{"compound": "Ni2PAs", "space_group": "C2/m", "system": "at 2 GPa", "method": "MACE-MPA-0 (machine-learned potential)", "average volume per atom [Å3/atom]": 13.3}
{"compound": "2H-WSe2", "space_group": "P63/mmc", "system": "+0.8% uniaxial strain along [1-100]", "experiment": "unstrained WSe2 (P63/mmc): volume = 20.15 Å³/atom (diffraction)", "method": "PBE+D3(BJ)", "average volume per atom [Å3/atom]": 19.9}
{"compound": "In7GaAs8", "space_group": "Pm", "system": "under biaxial strain of -1.5% in the (001) plane", "method": "DFT (LDA)", "average volume per atom [Å3/atom]": 26.3}
{"compound": "Ge5Si3", "space_group": "R3m", "method": "GFN1-xTB (tight binding)", "average volume per atom [Å3/atom]": 23.5}
{"compound": "NaCsSe", "space_group": "P4/nmm", "experiment": "volume = 33.56 Å³/atom (diffraction)", "method": "revPBE", "average volume per atom [Å3/atom]": 43.7}
{"compound": "ThNi2", "space_group": "Fd-3m", "experiment": "ThNi2 (P6/mmm): volume = 17.47 Å³/atom (diffraction)", "method": "DFT (LDA)", "average volume per atom [Å3/atom]": 15.3}
{"compound": "Ti2NbN3", "space_group": "Immm", "system": "under biaxial strain of +2% in the (100) plane", "method": "DFT-PBE", "average volume per atom [Å3/atom]": 10.3}
{"compound": "Rb4PCl", "space_group": "P-6m2", "method": "DFT-PBEsol", "average volume per atom [Å3/atom]": 34.9}
{"compound": "iron(III) niobate", "space_group": "Cmmm", "system": "under biaxial strain of +2% in the (001) plane", "experiment": "unstrained FeNbO4 (P2/c): volume = 10.82 Å³/atom (diffraction)", "method": "DFT-PBEsol", "remark": "not the ground state", "average volume per atom [Å3/atom]": 11.4}
{"compound": "Na2TaNbO6", "space_group": "R3", "method": "r2SCAN+rVV10", "average volume per atom [Å3/atom]": 11.9}
{"compound": "HgCu4S3Se2", "space_group": "Cm", "method": "DFT (LDA)", "average volume per atom [Å3/atom]": 18.9}
{"compound": "Zn3GeO4", "space_group": "Cm", "system": "at 8 GPa", "method": "PET-OMat-S (machine-learned potential)", "average volume per atom [Å3/atom]": 12.3}